At the r2SCAN+rVV10 level, Hg2CdSeS2 [Cmc2_1] shows a density of 6.86 g/cm³, an energy above competing phases of 43 meV/atom and a cohesive energy of 2.33 eV/atom.

In the lab, CrB2 (P6/mmm) shows a density of 5.2 g/cm³. According to r²SCAN, CrB2 [R-3m] has a density of 5.23 g/cm³, an energy above competing phases of 16 meV/atom, a cohesive energy of 5.62 eV/atom and a states at Fermi level of 0.35 per eV per atom.

When Mn3Cr2Ge3O12 (Ia-3d) is measured, the saturation moment per atom is 0.51 μB (garnet, extrapolated to 0 K; not saturated at 60 kOe). According to r2SCAN+U, Mn3Cr2Ge3O12 [Ia-3d] has a largest atomic moment of 4.41 μB, a magnetisation of 1.12 T and a lead of parallel spins over the best other order of 1 meV per magnetic atom.

Experiment gives ZnTe (F-43m) a band gap of 2.39 eV (2 K). At the HSE06, with r2SCAN's spin-orbit correction level, ZnTe [P6422] shows a calculated band gap in the cell of 1.39 eV.

At the HSE06 level, Mo5O14Cl2 [Cm] shows a calculated band gap of 2.79 eV.

According to r²SCAN, YHf3N3 [R3m] has an energy of formation of -1.70 eV/atom.

According to r²SCAN, the (111) surface of MnCo3 [P4/mmm] has a work function of 4.77 eV.

According to diffusion Monte Carlo on cohesion (with LDA's fixed nodes, against r2SCAN+rVV10), MgAl2Se4 [Pm] has a correction by diffusion Monte Carlo to the cohesive energy of -0.16 eV per atom.

At the r²SCAN level, HfZn3 [P63/mmc] shows a calculated band gap of 0.00 eV.

According to r²SCAN, K2BC3N3 [Fdd2] has an energy of formation of -0.29 eV/atom.

According to r2SCAN+U, Fe3GaO6 [Cm] has a bulk modulus of 167 GPa.

At the r²SCAN level, BaMnTaN3 [P2_1] shows a net moment of 0.00 μB/atom.

At the HSE06 level, Rb2PdCr2Se4 [Fmmm] shows a calculated band gap of 1.67 eV.

At the r2SCAN+rVV10 level, CsSmSe2 [R-3m] shows a bulk modulus of 39 GPa.

At the r²SCAN level, Zn2TiMoN4 [R-3m] shows a density of 6.52 g/cm³, a cohesive energy of 4.72 eV/atom and a states at Fermi level of 0.302 per eV per atom.

At the r²SCAN level, Fe9Co4 [I4/m] shows a largest atomic moment of 3.03 μB, a magnetisation of 2.50 T, a size of the spin polarisation at Fermi level of 26 % and a lead of parallel spins over the best other order of 145 meV per magnetic atom.